Computed values

Task: estimate the r2SCAN result for CaGeS2 in Pmc2_1.
Answer: electronic contribution to the dielectric constant 9.62, ionic contribution to the dielectric constant 19.1, optical index n 3.10, Δn 0.748, optical reflectivity at photon energies below Eg 0.263 and αel 15.0 Å³ per formula unit

Q: What does r2SCAN give for RbZnP3O9 in R32 (remark: has imaginary modes)?
A: The electronic contribution to the dielectric constant is 2.27, the optical index n is 1.51, the Δn is 0.012, the optical reflectivity at photon energies below Eg is 0.041, the αel is 15.9 Å³ per formula unit and the highest longitudinal-optic (LO) polar mode frequency is 1324 cm-1.

Q: What does r2SCAN+U and HSE06 give for MgMoF6 in R-3?
A: The electronic contribution to the dielectric constant is 2.21, the ionic contribution to the dielectric constant is 3.15, the optical index n is 1.49, the Δn is 0.011, the optical reflectivity at photon energies below Eg is 0.038 and the αel is 7.27 Å³ per formula unit.

Task: estimate the HSE06 result for Sr5(BO3)3Br in C2221.
Answer: electronic contribution to the dielectric constant 2.92, optical index n 1.71, Δn 0.018, optical reflectivity at photon energies below Eg 0.068 and αel 25.1 Å³ per formula unit

Task: estimate the HSE06 result for double perovskite Ca3WO6.
Answer: electronic contribution to the dielectric constant 3.82, optical index n 1.95, Δn 0.034, optical reflectivity at photon energies below Eg 0.104 and αel 14.8 Å³ per formula unit

Task: estimate the r2SCAN result for CaMg2WN4 in Pmn2_1.
Answer: electronic contribution to the dielectric constant 4.64, ionic contribution to the dielectric constant 4.76, optical index n 2.15, Δn 0.055, optical reflectivity at photon energies below Eg 0.134 and αel 14.7 Å³ per formula unit

Task: estimate the r2SCAN and r2SCAN+rVV10 result for BaLaCuTe3 in Cmcm.
Answer: electronic contribution to the dielectric constant 7.79, ionic contribution to the dielectric constant 7.12, optical index n 2.79, Δn 0.177, optical reflectivity at photon energies below Eg 0.223 and αel 32.9 Å³ per formula unit

Task: estimate the HSE06 result for Sr3In2F12 in P4/mbm.
Answer: electronic contribution to the dielectric constant 2.30, optical index n 1.52, Δn 0.001, optical reflectivity at photon energies below Eg 0.042 and αel 16.4 Å³ per formula unit

Q: What does r2SCAN give for Ag2GeTeO6 in R3?
A: The electronic contribution to the dielectric constant is 4.38, the ionic contribution to the dielectric constant is 6.57, the optical index n is 2.09, the Δn is 0.005, the optical reflectivity at photon energies below Eg is 0.125 and the αel is 16.3 Å³ per formula unit.

Q: What does HSE06 give for SrCaYBiO6 in P-1?
A: The electronic contribution to the dielectric constant is 3.92, the optical index n is 1.98, the Δn is 0.021, the optical reflectivity at photon energies below Eg is 0.108 and the αel is 16.9 Å³ per formula unit.

Q: What does HSE06 give for Mg6NiFeO8 in Pmmm?
A: The electronic contribution to the dielectric constant is 3.51, the optical index n is 1.87, the Δn is 0.008, the optical reflectivity at photon energies below Eg is 0.092 and the αel is 16.3 Å³ per formula unit.

Q: What does r2SCAN+U and HSE06 give for CrZrF6 in I4/mmm (remark: has imaginary modes)?
A: The electronic contribution to the dielectric constant is 2.05, the ionic contribution to the dielectric constant is 3.72, the optical index n is 1.43, the Δn is 0.003, the optical reflectivity at photon energies below Eg is 0.031 and the αel is 8.63 Å³ per formula unit.

Task: estimate the HSE06 result for Ba2Cu(OH)6 in P2_1/c.
Answer: electronic contribution to the dielectric constant 2.99, optical index n 1.73, Δn 0.032, optical reflectivity at photon energies below Eg 0.071 and αel 15.5 Å³ per formula unit

Task: estimate the r2SCAN result for Ba3Y4O9 in R32.
Answer: electronic contribution to the dielectric constant 3.90, optical index n 1.98, Δn 0.023, optical reflectivity at photon energies below Eg 0.107, αel 32.0 Å³ per formula unit and highest longitudinal-optic (LO) polar mode frequency 664 cm-1

Q: What does HSE06 give for Hf3SnO8 in P2?
A: The electronic contribution to the dielectric constant is 4.08, the optical index n is 2.02, the Δn is 0.062, the optical reflectivity at photon energies below Eg is 0.114 and the αel is 17.6 Å³ per formula unit.

Task: estimate the r2SCAN result for Al4GeO8 in C2/m.
Answer: electronic contribution to the dielectric constant 3.03, ionic contribution to the dielectric constant 5.24, optical index n 1.74, Δn 0.060, optical reflectivity at photon energies below Eg 0.073 and αel 12.4 Å³ per formula unit

Q: What does HSE06 give for cubic perovskite RbNiF3?
A: The electronic contribution to the dielectric constant is 2.42, the optical index n is 1.55, the Δn is 0.000, the optical reflectivity at photon energies below Eg is 0.047 and the αel is 5.20 Å³ per formula unit.

Task: estimate the r2SCAN and HSE06 result for BaCu(SeO3)2 in P2_1/c.
Answer: electronic contribution to the dielectric constant 3.27, ionic contribution to the dielectric constant 5.11, optical index n 1.81, Δn 0.045, optical reflectivity at photon energies below Eg 0.083 and αel 16.1 Å³ per formula unit

Task: estimate the r2SCAN+U and PBEsol+U result for MnInO3 in P63/mmc.
Answer: electronic contribution to the dielectric constant 6.75, ionic contribution to the dielectric constant 13.9, optical index n 2.60, Δn 0.061, optical reflectivity at photon energies below Eg 0.197 and αel 9.12 Å³ per formula unit

Task: estimate the r2SCAN and r2SCAN+rVV10 result for CsErZnTe3 in Cmcm.
Answer: electronic contribution to the dielectric constant 6.10, ionic contribution to the dielectric constant 5.23, optical index n 2.47, Δn 0.412, optical reflectivity at photon energies below Eg 0.179 and αel 31.6 Å³ per formula unit

Q: What does HSE06 give for Ni4Ta2O9 in P-3c1?
A: The electronic contribution to the dielectric constant is 4.55, the optical index n is 2.13, the Δn is 0.040, the optical reflectivity at photon energies below Eg is 0.131 and the αel is 20.6 Å³ per formula unit.

Q: What does r2SCAN and HSE06 give for Cr3RhS6 in R-3?
A: The electronic contribution to the dielectric constant is 11.9, the ionic contribution to the dielectric constant is 3.39, the optical index n is 3.45, the Δn is 0.189, the optical reflectivity at photon energies below Eg is 0.303 and the αel is 32.0 Å³ per formula unit.

Q: What does HSE06 give for ZnGeN2 in P2_1/c?
A: The electronic contribution to the dielectric constant is 4.97, the optical index n is 2.23, the Δn is 0.040, the optical reflectivity at photon energies below Eg is 0.145 and the αel is 6.50 Å³ per formula unit.
Experimentally, ZnGeN2 (alloy, P63mc) has a refractive index of 2.35 (film, at 632.8 nm, rutile prism coupling).

Q: What does HSE06 give for ScInS3 in P21/m?
A: The electronic contribution to the dielectric constant is 5.56, the optical index n is 2.36, the Δn is 0.170, the optical reflectivity at photon energies below Eg is 0.164 and the αel is 17.7 Å³ per formula unit.

Task: estimate the HSE06 result for La4CrOS6 in Cm.
Answer: electronic contribution to the dielectric constant 6.41, optical index n 2.53, Δn 0.044, optical reflectivity at photon energies below Eg 0.188 and αel 41.0 Å³ per formula unit

Task: estimate the HSE06 result for SrPdGeO5 in C2/c.
Answer: electronic contribution to the dielectric constant 5.60, optical index n 2.37, Δn 0.256, optical reflectivity at photon energies below Eg 0.165 and αel 14.8 Å³ per formula unit

Q: What does HSE06 give for Ba2YBiO6 in C2/m?
A: The electronic contribution to the dielectric constant is 4.11, the optical index n is 2.03, the Δn is 0.014, the optical reflectivity at photon energies below Eg is 0.115 and the αel is 19.3 Å³ per formula unit.

Task: estimate the r2SCAN and HSE06 result for Ag2PdF5 in Immm.
Answer: electronic contribution to the dielectric constant 3.71, ionic contribution to the dielectric constant 4.93, optical index n 1.93, Δn 0.426, optical reflectivity at photon energies below Eg 0.100 and αel 12.8 Å³ per formula unit

Task: estimate the HSE06 result for Hf3GeO8 in P-43m.
Answer: electronic contribution to the dielectric constant 4.32, optical index n 2.08, Δn 0.000, optical reflectivity at photon energies below Eg 0.123 and αel 16.0 Å³ per formula unit

Q: What does r2SCAN and HSE06 give for CuWO4 in P-1?
A: The electronic contribution to the dielectric constant is 4.31, the ionic contribution to the dielectric constant is 5.39, the optical index n is 2.08, the Δn is 0.219, the optical reflectivity at photon energies below Eg is 0.122 and the αel is 9.13 Å³ per formula unit.
As measured, CuWO4 (P-1) has an electronic permittivity of 4.5 (along c, fit to index dispersion from interference fringes).

Task: estimate the HSE06 result for CaFe4(PO4)4 in P1.
Answer: electronic contribution to the dielectric constant 2.60, optical index n 1.61, Δn 0.060, optical reflectivity at photon energies below Eg 0.055 and αel 31.9 Å³ per formula unit

Task: estimate the r2SCAN and r2SCAN+rVV10 result for Mg2TeSe in P3m1.
Answer: electronic contribution to the dielectric constant 4.67, ionic contribution to the dielectric constant 2.49, optical index n 2.16, Δn 0.024, optical reflectivity at photon energies below Eg 0.135 and αel 15.5 Å³ per formula unit